| Compound | Symmetry | System | Theory | Remark | ω_max(Γ) [cm-1] | observed |
|---|---|---|---|---|---|---|
| intermetallic TaAl2 | #191 | - | HSE06 | without LO-TO splitting | 375 | - |
| cubic barium fluoride | - | under biaxial strain of -1.6% in the (110) plane | PBEsol | without LO-TO splitting | 255 | unstrained BaF2 (fluorite, Fm-3m): highest zone-centre phonon = 240.9 cm⁻¹ (single crystal, 300 K, Raman spectroscopy) |